Formula & Space group & Case & experiment & Method & Remark & Result \\
\hline
NaAgCl$_{2}$ & P3m1 & - & - & PET-OMat-S (machine-learned potential) & - & V/N 22.6 Å³ per atom \\
CuAu-type InGaP$_{2}$ & - & - & - & GGA-PBEsol & - & mass per unit volume 4.522 g cm⁻³; mean nearest-neighbour distance 2.417 Å; lattice parameter a 3.989 Å; lattice constant c 5.688 Å; average of the 4 shortest interatomic distances from the P site 2.452 Å \\
GeSi$_{3}$ & P3m1 & -1.2% biaxial strain in the (0001) plane & - & GGA-PBE & doubtful & m$_{e}$* 0.27 m_e \\
HgMnTe$_{2}$ & P$\bar{4}$m2 & +1.5% biaxial strain in the (001) plane & - & GGA-PBEsol & - & maximum site-projected spin moment 4.149 μB \\
wurtzite copper iodide & - & +3% uniaxial strain along [0001] & unstrained CuI (P63mc): volume = 28.51 Å³/atom (diffraction) & GFN1-xTB (tight binding) & - & V/N 30.1 Å³ per atom \\
Sr$_{2}$ScReO$_{6}$ & Fm$\bar{3}$m & +2.25% biaxial strain in the (001) plane & - & r²SCAN & - & DOS within ~0.2 eV of E$_{F}$ 0.283 states/eV per atom \\
PbSnS$_{2}$ & R$\bar{3}$m & +1% biaxial strain in the (11-20) plane & - & PET-OMat-S (machine-learned potential) & - & V/N 26.3 Å³ per atom \\
Sr$_{3}$HfSn$_{2}$O$_{9}$ & P4/mmm & - & - & GGA-PBEsol & - & E$_{form}$ -2.70 eV per atom \\
GeSb$_{2}$SeTe$_{3}$ & - & sheet, -2.4% biaxial strain in its plane & - & RPBE & doubtful & VBM depth below vacuum 4.58 eV \\
Ag2CoSn & P4/nmm & - & - & GGA-PBEsol & - & lattice parameter a 4.082 Å; lattice constant c 7.668 Å; mass per unit volume 10.22 g cm⁻³; mean nearest-neighbour distance 2.687 Å; smallest first-neighbour distance of cobalt 2.572 Å; largest Co–ligand distance in the first coordination shell 2.887 Å \\
TiAsCl & P3m1 & +3% biaxial strain in the (0001) plane & - & r2SCAN+rVV10 & - & V/N 22.5 Å³ per atom \\
Cd$_{2}$SSe & R$\bar{3}$m & - & - & GGA-PBE & - & V/N 22.1 Å³ per atom \\